formula & space group & case & theory & remark & result & measured \\
\hline
WPbS$_2$Se$_2$ & P2/m, #10 & - & rev-vdW-DF2 & - & formation energy -0.36 eV per atom & - \\
InGaSe$_2$ (indium gallium selenide) & R3m, #160 & - & PET-OMat-S+D3(BJ) (machine-learned potential) & - & lowest optical phonon at the zone centre (negative if imaginary) 41.57 cm⁻¹ & - \\
Ga2AsSb & P3m1 & +3% biaxial strain in the (0001) plane, other dimensions held & r2SCANh & doubtful: it includes the strain energy of another functional's geometry & energy relative to the unstrained cell 41.33 meV/atom & - \\
monoclinic hafnium oxide & P2$_1$/c, #14 & -1.5% biaxial strain in the (001) plane & r²SCAN & - & lattice constant a 5.016 Å; lattice constant b 5.082 Å; lattice constant c 5.341 Å; density 10.39 g/cm³; mean distance to the nearest neighbour 2.043 Å; shortest distance from O to its first shell of neighbours 2.008 Å & HfO2 (P21/c): a = 5.117, b = 5.175, c = 5.291 Å (on the paper's own axes); unstrained HfO2 (monoclinic, P21/c): density 10050 kg/m³ \\